First-principles data

Ga2AsSb in R3m, (11-20) surface, 6.3 Å film | GGA-PBEsol (remark: doubtful: the gap is so narrow that the bands may be crossed or inverted) | computed Eg^dir: 0.349 eV [expt.: bulk GaAs0.5Sb0.5 (alloy, F-43m): band gap 0.81 eV]
O3SnZn in C2/m, No. 12, (001) facet, slab thickness = 11.6 Å | GGA-PBE | computed Eg^dir: 1.763 eV [expt.: bulk O3SnZn (R-3): optical gap 3.7 eV (at an unstated temperature, by optical absorption)]
S2SnZn in R3m, No. 160, two-dimensional crystal, 3-layer | LDA | computed Eg^dir: 1.305 eV
IPZr in P3m1, No. 156 | HSE | computed Eg^dir: 2.413 eV
AlGaN3Sc in P3m1, No. 156 | r²SCAN | computed Eg^dir: 3.015 eV
AlGaIn2P4 in Cm, No. 8, (010) facet, slab thickness = 4.0 Å | GGA-PBE | computed Eg^dir: 2.130 eV
GaInS3 in R32, No. 155, (10-10) facet, slab thickness = 7.4 Å | GGA-PBE | computed Eg^dir: 1.355 eV [expt.: bulk GaInS3 (P61): band gap 2.73 eV (imaging spectroscopic ellipsometry)]
AsGaIn2Sb2 in Imm2, No. 44, (100) facet, slab thickness = 8.8 Å | HSEsol | computed Eg^dir: 1.377 eV
CaCdS2O8 in Amm2 | HSE06@PBE | computed Eg^dir: 6.074 eV
LiCuHBr in R3m | HSE03 | computed Eg^dir: 3.579 eV
karrooite (MgTi2O5) in Cmcm, (001) surface, 10.1 Å film | HSE | computed Eg^dir: 4.248 eV [expt.: bulk MgTi2O5 (Cmcm): band gap 3.6 eV (298 K)]
Bi2Sb2Se3Te3 in Cm, No. 8 | HSE06@PBE | computed Eg^dir: 0.502 eV
C2SiZr in P3m1, No. 156, (11-20) facet, slab thickness = 6.6 Å | HSE (remark: doubtful: the cells may differ in a second way, such as a distortion that only some of them made, so their differences needn't come from the stated change) | computed Eg^dir: 1.256 eV
zinc-blende GaSb in F-43m, No. 216 | GGA-PBE | computed Eg^dir: 0.169 eV [expt.: band gap 0.8 eV (80 K, optical absorption edge)]
t-O2Zr, (100) facet, slab thickness = 7.2 Å | GGA-PBEsol | computed Eg^dir: 3.452 eV [expt.: O2Zr (tetragonal, P42/nmc): smallest direct gap 5.87 eV (film, nanostructure, 5 nm layers in Al2O3 nanolaminate, Al2O3 absorption subtracted, optical transmission and reflection)]
In3NAs2 in Imm2, (100) surface, 8.0 Å film | HSE03 | computed Eg^dir: 1.261 eV
BiS3Sb in R3m, No. 160, two-dimensional crystal, 3-layer | r2SCAN+D3(BJ) | computed Eg^dir: 0.688 eV
AlNO4 in I-4, No. 82, (100) facet, slab thickness = 9.2 Å | PBE0@PBE | computed Eg^dir: 5.664 eV
InAlO3 in C2/m, (100) surface, 12.8 Å film | HSE | computed Eg^dir: 3.992 eV
BiNaSSe in R3m, No. 160, (11-20) facet, slab thickness = 8.3 Å | HSE06@PBE | computed Eg^dir: 2.552 eV
In2S3 in R-3, (11-20) surface, 6.5 Å film | LDA | computed Eg^dir: 1.654 eV [expt.: bulk In2S3 (β, I41/amd): smallest direct gap 2.0 eV (300 K, optical)]
zinc-blende CdTe, (110) facet, slab thickness = 11.7 Å | LAK | computed Eg^dir: 1.704 eV [expt.: bulk CdTe (F-43m): band gap 1.44 eV (298 K)]
zinc-blende GaP in F-43m, No. 216, (110) facet, slab thickness = 5.8 Å | PBE0@PBE | computed Eg^dir: 2.291 eV [expt.: bulk GaP (F-43m): smallest direct gap 2.74 eV (gap at the Γ point)]
ordered Si0.5Ge0.5 in P3m1, No. 156 | HSE06@PBE | computed Eg^dir: 1.416 eV
BrHg2P in R3m, No. 160, (11-20) facet, slab thickness = 8.7 Å | GGA-PBE | computed Eg^dir: 1.391 eV
wurtzite ZnS in P63mc, (11-20) surface, 7.6 Å film | GGA-PBEsol | computed Eg^dir: 2.731 eV [expt.: bulk ZnS (2H, P63mc): band gap 3.91 eV (2 K, gap at Gamma)]
ordered K0.8Na0.2Cl in I4/m, No. 87 | HSE06@PBE | computed Eg^dir: 6.491 eV
O5TiW in Pmn2_1, No. 31, (100) facet, slab thickness = 9.5 Å | HSEsol | computed Eg^dir: 2.865 eV
BiSbSeTe2 in R3m, No. 160, two-dimensional crystal, 2-layer | r2SCAN+D3(BJ) | computed Eg^dir: 0.588 eV
Al2As3Ga in I-4m2, No. 119, (100) facet, slab thickness = 6.0 Å | HSE | computed Eg^dir: 1.246 eV
SSeSn in P3m1, No. 156, two-dimensional crystal, 4-layer | PBE0@PBE | computed Eg^dir: 2.363 eV
I2Sr in Pnma, No. 62 | HSE06@PBE | computed Eg^dir: 4.715 eV